DFT results

Q: What does DFT-r2SCAN give for Bi2Zr5O13 (P-1)?
A: The density is 7.16 g/cm3 and the E_coh is 6.57 eV atom⁻¹.

Task: estimate the r2SCANh result for NaBiNiWO₆ (P2₁).
Answer: maximum on-site magnetic moment 1.70 μB, saturation magnetic polarisation J_s 0.00 T and E(lowest non-FM order) − E(FM) -5 meV per magnetic atom

Task: estimate the HSEsol result for Mg₃Zn₈SiTe₁₂ (P1).
Answer: calculated band gap including spin-orbit coupling 1.36 eV, density 5.08 g/cm3 and formation energy with respect to competing phases 86 meV per atom

Q: What does DFT-PBEsol give for FeNb₂O₃ (P4/mmm)?
A: The G is 122 GPa and the Young's modulus E is 309 GPa.

Q: What does DFT-r2SCAN give for the (210) surface of CoSeS (P213)?
A: The surface energy per unit area is 0.7 J/m2.

Q: What does DFT-r2SCAN give for a (101̄0)-oriented Li₃LaN₂ surface (P3̄m1)?
A: The surface energy per unit area is 0.5 J/m2.

Task: estimate the DFT-HSE06 result for Cs₅HI₄ (P4/m).
Answer: calculated E_g (direct) 4.23 eV

Task: estimate the DFT-r2SCAN result for the (001) surface of Ca4ThB10C10 (P4/m).
Answer: r2SCAN E_ads(CH₄, molecular) -0.25 eV

When SrIrO3 (Pnma) is measured, the bulk modulus is 187.1 GPa.
Q: What does DFT-r2SCAN give for SrIrO₃ (Cmmm)?
A: The compression modulus is 166 GPa.

Task: estimate the DFT-r2SCAN result for Y₆ThSe₈ (Cmmm).
Answer: atomic volume 25 Å3/atom

Q: What does r2SCAN+rVV10 give for HgAl₂S₄ (P4̄2c)?
A: The formation energy from the elements is -1.0 eV atom⁻¹.

When SiC (51-layer polytype, R3m) is measured, the volume is 10.34 Å³/atom (diffraction).
Q: What does DFT-r2SCAN give for silicon carbide (P2₁/c)?
A: The atomic volume is 11 Å3/atom.

Experiment gives Ta (bcc, Im-3m) a shear modulus of 69.2 GPa (polycrystal, 298 K) and a Young's modulus of 185.7 GPa (polycrystal, 298 K).
Task: estimate the DFT-r2SCAN result for tantalum (P6/mmm).
Answer: G 43 GPa and Young's modulus E 121 GPa

Task: estimate the the study of adsorption in BEEF-vdW (on RPBE's structures) result for a (0 0 1)-oriented IrPd₂₁Ge₈Te₆ surface (Cm) (slab: large).
Answer: BEEF-vdW error estimate for E_ads(H) 0.09 eV, BEEF-vdW error estimate for E_ads(S) 0.23 eV and BEEF-vdW error estimate for the adsorption energy of hydrogen relative to that of sulfur 0.19 eV

Q: What does r2SCAN+rVV10 give for Rb3(SH)2(SeH) (P21/m)?
A: The G is 6 GPa and the Young's modulus E is 15 GPa.

Q: What does r2SCANh give for BiCu₂₃GaAs₇S₃₂ (P4̄2m)?
A: The calculated energy gap is 0.0 eV.